DFT results

Formula	Space group	System	Theory	Remark	Result	measured
Ga4NP3	P3m1	uniaxially strained by +2% along [1-100], zero transverse strain	EV93	-	R(589 nm) 28.14 %; n at 589 nm 3.243; imaginary refractive index (589 nm) 0.225; n at 193 nm 1.754; imaginary refractive index (193 nm) 2.771	-
layered double perovskite Bi2CdCs4Cl12	-	-	r2SCAN	-	average electron effective mass 0.58 m₀	-
C15 ZrFe2	Fd-3m	-	BLYP	-	D(E) averaged from about 0.2 eV below to about 0.2 eV above E_F 0.734 states/eV per atom; degree of spin polarisation around E_F -10.96 %; largest on-site spin moment 1.871 μ_B	ordered moment = 1.56 μB (MgCu2 type, for Fe)
UCa2As2O10	C2/m	-	PBEsol	-	minimum optical phonon frequency ω_min at the Γ point (imaginary modes negative) 18.50 cm^-1; average ε_∞ 3.600; zero-frequency electronic refractive index (directional average) 1.897	-
ScVO3	Pnma	-	r2SCAN	-	volume 10.2 Å3/atom	-
OsTa2	P-3m1	-	LDA	doubtful: it includes the strain energy of another functional's geometry	formation energy -0.15 eV per atom	-
Cd4ZnS3Se2	R3m	-	HSE06	-	calculated bandgap 1.73 eV	-
BiSH	P3m1	-	HSEsol	doubtful: the gap is so narrow that the bands may be crossed or inverted	calculated bandgap 0.10 eV	-
InPd2Zr	P4/mmm	-	PBEsol	-	elastic Debye temperature θ_D 238.7 K	InPd2Zr (Heusler, Fm-3m): Debye temperature = 236 K (ceramic, calorimetric, specific heat)
ZnCdGeO4	P2/m	-	MACE-MPA-0 (machine-learned potential)	-	volume 11.2 Å3/atom	-
Ni4HfMg	F-43m	-	BEEF-vdW	-	D(E) averaged from about 0.2 eV below to about 0.2 eV above E_F 0.735 states/eV per atom; Hill shear modulus 70.07 GPa; VRH Young's modulus 181.9 GPa; C11 221.2 GPa; C12 114.3 GPa; C44 83.99 GPa	-
TaNb2Mo13	P4/mmm	-	OFR2	-	calculated bandgap 0.00 eV	-